DFT results

[DFT (PBEsol)] ZnCd₅S₄Te₂ (Cm, no. 8): volume = 26.6 Å³/atom
[r2SCAN+SOC] Ge₃Pb₃C₂ (R3m, no. 160): volume = 21.6 Å³/atom
[rVV10] H₄GeNCl₃ (R3, no. 146), under an applied pressure of 1 GPa (remark: doubtful: it relaxed to a cell whose proportions differ from the given one's by over 8%): volume = 16.2 Å³/atom
[PET-OMat-S+D3(BJ) (machine-learned potential)] BeNaAs (P6₃/mmc, no. 194): volume = 17.9 Å³/atom; vs experiment: volume = 18.85 Å³/atom (diffraction)
[PET-OMat-S (machine-learned potential)] MgZn2Te3 (C2221): volume = 31.2 Å³/atom
[r2SCANh] TlAgCs₂Cl₅F (I4mm, no. 107): volume = 28.0 Å³/atom
[r2SCAN-L] calcium diantimonide (CaSb₂) (P2₁/m, no. 11): volume = 29.3 Å³/atom
[TM] WFr₂OCl₅ (I4mm, no. 107): volume = 29.3 Å³/atom
[HSE06 hybrid DFT] BaHgAsH (P4/nmm) (remark: doubtful: it relaxed to a cell whose proportions differ from the given one's by over 8%): volume = 23.1 Å³/atom
[DFT (PBEsol)] RuCs₂Br₆ (Fm3̄m, no. 225): volume = 32.4 Å³/atom
[HSE12] Sc₆As₂PSb₃ (C2/m, no. 12): volume = 22.4 Å³/atom
[PET-OMAD-S (machine-learned potential)] fcc copper, ε_[001] = -2%, uniaxial: volume = 11.3 Å³/atom; vs experiment: unstrained Cu (Fm-3m): volume = 11.83 Å³/atom (diffraction)
[MS-PBEl] gallium (Ga) (R3̄m, no. 166), under an applied pressure of 2 GPa: volume = 21.2 Å³/atom; vs experiment: Ga (Cmcm) at ambient pressure: volume = 18.63 Å³/atom (220 K, diffraction)
[DFT-LDA] AlInTe₃ (Cc, no. 9): volume = 32.1 Å³/atom
[DFT (PBEsol)] Lu₄Ba₃O₉ (R32, no. 155), -1% (0001) biaxial strain: volume = 15.6 Å³/atom; vs experiment: unstrained Lu4Ba3O9 (R3): volume = 16.24 Å³/atom (diffraction)
[HSE06 hybrid DFT] MoNb₅ (Cmmm, no. 65): volume = 17.4 Å³/atom